DFT results

| Formula | Space group | System | measured | Method | Remark | Volume [A^3/atom] |
|---|---|---|---|---|---|---|
| γ-tungsten(VI) oxide | - | - | volume 13.24 Å³/atom (diffraction) | CHGNet 0.3.0 (machine-learned potential) | doubtful | 14.5 |
| Pb2TiSnO6 | I4/m | - | - | DFT-LDA | - | 12.4 |
| CdZnSSe | P3m1 | -1% biaxial strain in the (0001) plane | - | PET-OMAD-S (machine-learned potential) | - | 23.2 |
| CuZr | Pm-3m | -1.6% uniaxial strain along [110] | - | EAM (force field) | - | 16.6 |
| TiMoC | R3m | - | - | DFT (PBEsol) | - | 12.5 |
| CaAlGaSe4 | I-4 | - | - | DFT (r2SCAN) | - | 26.9 |
| ScBi2GaO6 | No. 146 | - | - | PET-OMat-S (machine-learned potential) | - | 13.3 |
| Cd2ZnS2Se | No. 119 | biaxial ε_∥ = +0.5%, (001) plane | - | DFT-LDA | - | 23.4 |
| LiNbSe3 | No. 99 | - | - | DFT (PBEsol) | - | 27.6 |
| delta-tungsten mononitride | No. 187 | - | volume 10.23 Å³/atom (diffraction) | DFT (PBE) | - | 10.4 |
| TaTi7Si8 | No. 47 | - | - | PET-OMAD-S (machine-learned potential) | - | 14.3 |
| CdInAlO4 | No. 160 | biaxial ε_∥ = -0.75%, (0001) plane | - | DFT (PBEsol) | - | 12.2 |
| Ni3TeP3Cl3 | R3 | -0.8% uniaxial strain along [0001] | - | DFT-LDA | - | 19.3 |
| Sn2STe | No. 8 | uniaxially strained by -1% along [100] | - | DFT (PBEsol) | - | 27.0 |
| Sc2C (discandium carbide) | No. 164 | - | - | DFT (PBE) | - | 18.0 |
| GeSiO4 | Cmmm | -0.8% uniaxial strain along [100] | - | DFT (PBEsol) | - | 8.6 |
| Sc2InN3 | P-3m1 | - | - | DFT (r2SCAN) | - | 11.9 |
| MoSSe | No. 187 | uniaxially strained by -0.5% along [0001] | - | DFT-LDA | - | 18.1 |
| InAl2As2Sb | No. 44 | uniaxially strained by -2% along [001] | - | MACE-MPA-0 (machine-learned potential) | - | 27.1 |
| In4GaN3As2 | R3m | - | - | DFT (PBE) | - | 19.9 |
| Mg2SiO4 (magnesium orthosilicate) | No. 55 | under an applied pressure of 7.5 GPa | Mg2SiO4 (Pnma) at ambient pressure: volume 10.33 Å³/atom (298 K, diffraction) | DFT (PBE) | - | 8.7 |
| In2AlP3 | I-4m2 | - | - | PET-MAD-S 1.6 (machine-learned potential) | - | 23.9 |
| Cu2NiO2F | P-3m1 | - | - | PBE+U | - | 10.3 |
| ZrTa7C8 | No. 10 | - | - | PET-OMAD-S (machine-learned potential) | - | 11.1 |
| Ru4GeSi3 | No. 146 | - | - | RPBE | - | 13.8 |
| eta-diiron carbide | - | collinear AFM, moments changing sign from one (100) plane to the next | - | DFT (PBEsol) | - | 8.9 |
| HgNiAs | No. 129 | under an applied pressure of 1.5 GPa | - | PBE+SOC | - | 17.4 |
| HfTiTa2N4 | No. 10 | - | - | optB88-vdW | - | 10.8 |
| VNbC2 | No. 123 | - | - | DFT (PBE) | - | 10.3 |
| PbBr2 (lead(II) bromide) | No. 64 | biaxial ε_∥ = +3%, (001) plane | unstrained PbBr2 (Pnma): volume 30.34 Å³/atom (diffraction) | r²SCAN+rVV10 | - | 36.9 |
| NbTi3O8 | No. 25 | - | - | MACE-MPA-0 (machine-learned potential) | - | 18.1 |
| Zn3S2Se | P3m1 | +1.2% biaxial strain in the (0001) plane | - | MACE-MPA-0 (machine-learned potential) | - | 21.7 |